According to r2SCAN, Nb3FeB7 [Cmcm] has a shear modulus of elasticity of 212 GPa, a Young's modulus (Y) of 512 GPa, a Poisson ratio of 0.21, a theoretical density of 6.85 g cm⁻³, a bulk modulus under hydrostatic loading of 294 GPa and a Ranganathan–Ostoja-Starzewski anisotropy index of 0.00.

According to r2SCAN, HfNiAs [Pnma] has a shear modulus of elasticity of 74.3 GPa, a Young's modulus (Y) of 196 GPa, a Poisson ratio of 0.32, a theoretical density of 11.6 g cm⁻³, a bulk modulus under hydrostatic loading of 179 GPa and a Ranganathan–Ostoja-Starzewski anisotropy index of 0.21.

According to r2SCAN, ScZr2Zn [I4/mmm] has a shear modulus of elasticity of 46.0 GPa, a Young's modulus (Y) of 117 GPa, a Poisson ratio of 0.27, a theoretical density of 5.79 g cm⁻³, a bulk modulus under hydrostatic loading of 86.8 GPa and a Ranganathan–Ostoja-Starzewski anisotropy index of 0.72.

At the r2SCAN level, Fe3S [I-4] shows a shear modulus of elasticity of 35.8 GPa, a Young's modulus (Y) of 98.8 GPa, a Poisson ratio of 0.38, a theoretical density of 6.75 g cm⁻³, a bulk modulus under hydrostatic loading of 134 GPa and a Ranganathan–Ostoja-Starzewski anisotropy index of 0.62. As measured, it has a shear modulus of 46 GPa (tetragonal, magnetic, powder, 300 K, NRIXS with equation of state), a density of 7.05 g/cm³ (298 K) and a bulk modulus of 170 GPa (tetragonal, Cr3P type, 300 K, isothermal, fitted with K' = 2.6, X-ray diffraction compression).

According to r2SCAN, monoclinic rubidium dihydrogen orthophosphate [P21/c] has a shear modulus of elasticity of 10.8 GPa, a Young's modulus (Y) of 28.6 GPa, a Poisson ratio of 0.32, a theoretical density of 2.85 g cm⁻³, a bulk modulus under hydrostatic loading of 24.6 GPa and a Ranganathan–Ostoja-Starzewski anisotropy index of 1.6. In the lab, RbH2PO4 (tetragonal, I-42d) shows a density of 2.8 g/cm³ (single crystal, 298 K).

According to r2SCAN, La4Pt3Au5 [Pm] has a shear modulus of elasticity of 26.5 GPa, a Young's modulus (Y) of 73.0 GPa, a Poisson ratio of 0.37, a theoretical density of 12.8 g cm⁻³, a bulk modulus under hydrostatic loading of 96.2 GPa and a Ranganathan–Ostoja-Starzewski anisotropy index of 0.58.

According to r2SCAN+rVV10, SbS24I3 [R3m] has a shear modulus of elasticity of 6.6 GPa, a Young's modulus (Y) of 16.5 GPa, a Poisson ratio of 0.26, a theoretical density of 2.74 g cm⁻³, a bulk modulus under hydrostatic loading of 10.9 GPa and a Ranganathan–Ostoja-Starzewski anisotropy index of 0.33.

At the r2SCAN level, LaMgRu [C2/m] shows a shear modulus of elasticity of 25.6 GPa, a Young's modulus (Y) of 67.3 GPa, a Poisson ratio of 0.32, a theoretical density of 6.31 g cm⁻³, a bulk modulus under hydrostatic loading of 60.0 GPa and a Ranganathan–Ostoja-Starzewski anisotropy index of 0.54.

At the r2SCAN level, Sc2AlGe2 [P4/mbm] shows a shear modulus of elasticity of 63.7 GPa, a Young's modulus (Y) of 157 GPa, a Poisson ratio of 0.24, a theoretical density of 4.79 g cm⁻³, a bulk modulus under hydrostatic loading of 99.3 GPa and a Ranganathan–Ostoja-Starzewski anisotropy index of 0.37.

At the r2SCAN level, LaMg3Ag2 [P6/mmm] shows a shear modulus of elasticity of 22.9 GPa, a Young's modulus (Y) of 60.1 GPa, a Poisson ratio of 0.31, a theoretical density of 5.11 g cm⁻³, a bulk modulus under hydrostatic loading of 52.4 GPa and a Ranganathan–Ostoja-Starzewski anisotropy index of 0.57.

At the r2SCAN level, ScTiCu4 [P4/mmm] shows a shear modulus of elasticity of 51.7 GPa, a Young's modulus (Y) of 137 GPa, a Poisson ratio of 0.33, a theoretical density of 6.88 g cm⁻³, a bulk modulus under hydrostatic loading of 131 GPa and a Ranganathan–Ostoja-Starzewski anisotropy index of 3.5.

According to r2SCAN, Cu6InO8Cl [Fm-3m] has a shear modulus of elasticity of 54.0 GPa, a Young's modulus (Y) of 146 GPa, a Poisson ratio of 0.35, a theoretical density of 5.81 g cm⁻³, a bulk modulus under hydrostatic loading of 165 GPa and a Ranganathan–Ostoja-Starzewski anisotropy index of 0.00.

According to r2SCAN+rVV10, C20H24N6NiO4 [P-1] has a shear modulus of elasticity of 4.8 GPa, a Young's modulus (Y) of 12.9 GPa, a Poisson ratio of 0.35, a theoretical density of 1.60 g cm⁻³, a bulk modulus under hydrostatic loading of 13.3 GPa and a Ranganathan–Ostoja-Starzewski anisotropy index of 5.4.

At the r2SCAN level, Pd5GaSb [P4/mmm] shows a shear modulus of elasticity of 57.5 GPa, a Young's modulus (Y) of 154 GPa, a Poisson ratio of 0.34, a theoretical density of 10.4 g cm⁻³, a bulk modulus under hydrostatic loading of 155 GPa and a Ranganathan–Ostoja-Starzewski anisotropy index of 0.75.

At the r2SCAN level, Sr2TiRuO6 [Fm-3m] shows a shear modulus of elasticity of 105 GPa, a Young's modulus (Y) of 266 GPa, a Poisson ratio of 0.27, a theoretical density of 5.81 g cm⁻³, a bulk modulus under hydrostatic loading of 193 GPa and a Ranganathan–Ostoja-Starzewski anisotropy index of 0.08.

According to r2SCAN+rVV10, Pd2IrTe6 [P-31m] has a shear modulus of elasticity of 29.9 GPa, a Young's modulus (Y) of 77.4 GPa, a Poisson ratio of 0.30, a theoretical density of 8.83 g cm⁻³, a bulk modulus under hydrostatic loading of 59.2 GPa and a Ranganathan–Ostoja-Starzewski anisotropy index of 0.75.